First-principles data

compound; symmetry; case; method; remark; result; measured
BaCaCu2Si2; P-3m1; neutral Si-on-Cu antisite, 24-atom cell; optPBE-vdW; -; N(E) within ~0.4 eV of E_F 0.515 states/eV per atom; -
ScNb2B6(10-10); P6/mmm, no. 191; 9.3 Å thick layer; DFT-HSE06; -; N(E) within ~0.2 eV of E_F 0.258 states/eV per atom; -
CaPdBi; -; (100) film, about 11 Å thick (on the ordered crystal's own axes), with Zn for the outermost Bi; DFT (LDA); -; calculated band gap 0.00 eV; -
Rb2In2As2O; C2/m, no. 12; N dopant on an O site (N(O)), 1-in-4 replacement; DFT-PBEsol; doubtful; "total magnetization of the cell 0.212 Bohr magnetons; maximum atom-resolved spin moment 0.082 Bohr magnetons"; -
Co4PdNi(11-20); P-6m2, no. 187; 3.8 Å thick layer; WC; -; net magnetic moment μ 1.43 μB per atom; -
Ag4TeSe5; I4/m, no. 87; -; DFT-PBEsol; -; "N(E) within ~0.2 eV of E_F 0.449 states/eV per atom; polycrystalline shear modulus in the Voigt-Reuss-Hill approximation 25.09 GPa; E_VRH 68.18 GPa; C11 129.2 GPa; C12 55.70 GPa; C13 49.45 GPa"; -
HfZrGa2; I-4m2, no. 119; -; MACE-MPA-0 (machine-learned potential); without LO-TO splitting; highest phonon wavenumber at q = 0 (without LO–TO splitting) 206 cm^-1; -
MgLaIrGe2; I-4m2; -; DFT-r2SCAN; -; cell volume per atom 19.7 Å³/atom; -
CdZn3Se3Te; Imm2; -; DFT-r2SCAN; -; cell volume per atom 25.6 Å³/atom; -
K2UF6 (potassium hexafluorouranate(IV)); P-62m, no. 189; (10-10) slab, 5.7 Å thick layer; HISS; -; calculated band gap 5.29 eV; -
Mg3Y4Bi; R-3m; -; PET-OMAD-S (machine-learned potential); -; cell volume per atom 26.5 Å³/atom; -
Pb2SnSe3; Cmmm; (100) surface, 9.1 Å film; SCAN+rVV10; -; calculated minimum direct band gap 0.517 eV; Pb2SnSe3 (alloy, Fm-3m): band gap = 0.1 eV (film, doped, 2 K, infrared Landau-level magneto-spectroscopy)
NbSn5; Pmma; V substituting for Nb, 1 in 4; DFT-PBEsol; -; substitution energy 0.44 eV; -
Cr2Ga2Se5S; Cm; -; PBEsol+DMFT; -; "largest local d moment surviving at long times in the paramagnet 3.235 Bohr magnetons; maximum instantaneous local moment of a d shell 3.435 Bohr magnetons"; -
SrCa2Te3; Immm; (001) surface, 6.8 Å film; DFT-HSE06; -; calculated minimum direct band gap 1.494 eV; -
Zr5Ru; P4/mmm, no. 123; -; PET-OMAD-S (machine-learned potential); -; min. optical phonon freq. at Γ (imag. as negative) 71.26 cm^-1; -
SrLaAu3(001); Cmcm, no. 63; 6.9 Å thick layer; HSEsol; -; N(E) within ~0.2 eV of E_F 0.599 states/eV per atom; -
BaIrRhB2; I-4m2; (100) surface, 3.9 Å film; DFT-PBEsol; doubtful; N(E) within ~0.2 eV of E_F 0.561 states/eV per atom; -
NbNiSi; P4/nmm; (100) surface, 8.8 Å film; DFT-HSE06; -; E_vac − E_F 4.33 eV; -
CrAuSe4; P2/m, no. 10; -; M06; -; "calculated largest energy gap near the Fermi level 1.427 eV; calculated E_gap (HOMO-LUMO) 1.427 eV; maximum atom-resolved spin moment 3.282 Bohr magnetons"; -
Hf4AuGaN2(11-20); P-6m2, no. 187; 4.8 Å thick layer; DFT-PBEsol; -; surface energy γ 2.05 J m-2; -
WMoTe4; Pmn21, no. 31; two-dimensional crystal, 1L; r²SCAN+D3(BJ); -; "mean nearest-neighbour distance 2.738 Å; vertical distance between the top and bottom atoms 4.130 Å; a-axis lattice constant 3.478 Å; b 6.296 Å"; -
Sc3Cu4Si2(10-10); P-62m, no. 189; 16.4 Å thick layer; vdW-DF2; doubtful: it includes the strain energy of another functional's geometry; surface energy γ 1.39 J m-2; -
CuFeCo4Se8; I-4m2, no. 119; neutral vacant Se site (Va(Se)) (next to 3 Co and 1 Cu), 28-site supercell; r²SCAN+rVV10; not the ground state; "N(E) within ~0.4 eV of E_F 0.397 states/eV per atom; DOS spin polarization near E_F 0.29 %; total magnetization of the cell 9.055 Bohr magnetons; maximum atom-resolved spin moment 3.195 Bohr magnetons"; -